1. ordered Si0.5Ge0.5 (space group #119), 3 + 3 superlattice: Tersoff (force field) volume 21 Å³/atom
2. galena (PbS) (space group Fm-3m): rev-vdW-DF2 volume 27 Å³/atom [experiment: volume 25.86 Å³/atom (120 K, diffraction)]
3. ordered SnPbSeTe0.5S0.5 (space group #123), 1 + 1 superlattice: PET-OMat-S (machine-learned potential) volume 30 Å³/atom
4. CdHg2Zn3S6 (space group #8): DFT (PBE) volume 23 Å³/atom
5. RuPtIr2Co2 (space group Pm), 2 + 2 superlattice: DFT-LDA volume 13 Å³/atom
6. ordered Al0.5Ga0.5Sb (space group #115): PET-OMat-S (machine-learned potential) volume 30 Å³/atom
7. NaNbO3 (space group #161): vdW-DF-C09 volume 12 Å³/atom [experiment: volume 11.93 Å³/atom (84 K, diffraction)]
8. WGeSi (space group #65): PET-OMat-S (machine-learned potential) volume 15 Å³/atom
9. TaWSe2S2 (space group #156), 4 + 4 superlattice: rev-vdW-DF2 volume 20 Å³/atom
10. ordered AlAs0.5P0.5 (space group #115): PET-MAD-S 1.6+D3(BJ) (machine-learned potential) volume 21 Å³/atom
11. HfTiCN (space group P-6m2), 2 + 2 superlattice: MACE-MPA-0 (machine-learned potential) volume 11 Å³/atom
12. VWSi2C4 (space group #156), 2 + 2 superlattice: PET-MAD-S 1.6 (machine-learned potential) volume 11 Å³/atom
13. ZnSnO2 (space group P4mm), 1 + 1 superlattice: PBE+D3(BJ) volume 17 Å³/atom
14. MnCdSn2N2P2 (space group #156), 2 + 2 superlattice: DFT (PBEsol) volume 18 Å³/atom
15. Au (space group Fm-3m): r2SCAN meta-GGA volume 18 Å³/atom [experiment: volume 16.96 Å³/atom (diffraction)]
16. HfVAl2Sb2 (space group F222): DFT (PBE) volume 19 Å³/atom